Formula  Symmetry  System  Functional  Remark  Result  experiment
NpS₂  P4/nmm, tetragonal  -  PET-OMat-S (machine-learned potential)  without LO-TO splitting  top optical phonon 276 cm⁻¹  -
ordered Hf₁.₅Zr₀.₅BiP  P3m1, trigonal  -  AM05  -  density of states within about 0.2 eV of the Fermi level 0.280 states/eV per atom  -
Mg2PN3  Cmc21  +1.5% uniaxial strain along [001], other dimensions held  HSE06+BSE  -  binding energy of the lowest direct exciton 0.575 eV; energy of the lowest bright exciton 5.246 eV; reflectance at 589 nm 12.78 %; refractive index at 589 nm 2.113  -
CuRbF₆  R3̄, rhombohedral  -  r²SCAN+D3(BJ)  -  calculated band gap 1.23 eV  -
AgMn₂Sc₃  P4/mmm, tetragonal  -  PET-OMat-S (machine-learned potential)  without LO-TO splitting  top optical phonon 222 cm⁻¹  -
C2H4N2O2  P21/c  at 6 GPa  PET-OMAD-S+D3(BJ) (machine-learned potential)  -  volume 7.0 Å³ per atom  C2H4N2O2 (P21/c) at ambient pressure: volume 9.30 Å³/atom (diffraction)
PdNiTl₂Cs₂Se₄  Pmm2, orthorhombic  -  MGGAC  -  calculated band gap 0.62 eV  -
gamma-CuTi-type AgTi  -  +0.8% uniaxial strain along [110]  DFT-r2SCAN  -  mean transverse strain -0.313 %  -
AgCo₆Ni  P4/mmm, tetragonal  at 9 GPa  EAM (force field)  -  volume 11.4 Å³ per atom  -
double perovskite NbLaCa₂O₆  -  -  M05-2X  -  calculated smallest direct gap 8.391 eV  -
In₄Ir  Im3̄m, cubic  on the lattice of CoIn4  PBEsol+SOC  -  density of states within about 0.2 eV of the Fermi level 0.743 states/eV per atom  -
W₅Mn  Cmmm, orthorhombic  no spin  optB86b-vdW  -  density of states within about 0.4 eV of the Fermi level 0.915 states/eV per atom  -
Pt₂Co  I4/mmm, tetragonal  +2% biaxial strain in the (001) plane, other dimensions held  DFT-PBEsol  -  mean distance to the nearest neighbour 2.628 Å; shortest distance from Co to its first shell of neighbours 2.628 Å; longest distance from Co to its first shell of neighbours 2.745 Å  -
HfSHCl  R3m, rhombohedral  -  r²SCAN+D3(BJ)  -  volume 16.6 Å³ per atom  -
Ni₂PtCo₃  P2/m, monoclinic  +1.5% uniaxial strain along [010]  DFT-r2SCAN  -  density of states within about 0.2 eV of the Fermi level 0.764 states/eV per atom; spin polarisation near the Fermi level -63.50 %; largest spin moment on one atom 2.068 μB; energy relative to the unstrained cell 2.935 meV/atom; uniaxial stress, positive in tension 5.090 GPa  -
PtMn₃  Pm3̄n, cubic  -  PBEsol+DMFT  -  calculated band gap 0.00 eV  PtMn3 (cubic L1_2, Pm-3m): band gap 0 eV (metallic, no gap)
ordered K₀.₂₅Rb₀.₇₅LiTe  I4mm, tetragonal  -  DFT (LDA)  -  volume 29.2 Å³ per atom  -
Ga₃LiCa  I4̄m2, tetragonal  -3% uniaxial strain along [100]  DFT-HSE06  -  volume 19.6 Å³ per atom  -
AlSn₅Co₆  Cmmm, orthorhombic  +3.6% biaxial strain in the (010) plane  DFT-PBEsol  -  density of states within about 0.4 eV of the Fermi level 0.681 states/eV per atom; spin polarisation near the Fermi level -29.38 %; largest spin moment on one atom 0.652 μB; energy relative to the unstrained cell 14.58 meV/atom; mean in-plane stress, positive in tension 4.487 GPa  -
NiCaO₂  P4/mmm, tetragonal  at 4 GPa  DFT (LDA)  doubtful  mean Fermi velocity 2.444 10⁵ m/s; spin polarisation near the Fermi level -49.86 %; largest spin moment on one atom 0.370 μB  -
Mg2Cd2S2TeSe  Pm  -  SCAN  -  calculated smallest direct gap 1.643 eV  -
AgCuHgGeSe4  Ama2  -  DFT-PBEsol  -  density of states within about 0.4 eV of the Fermi level 0.394 states/eV per atom  -
WHfMn₂O₈  Cmmm, orthorhombic  -  MS-PBEl  -  largest spin moment on one atom 3.701 μB  -
Al₅AsSe₄  Immm, orthorhombic  -  DFT-PBEsol  -  volume 19.2 Å³ per atom  -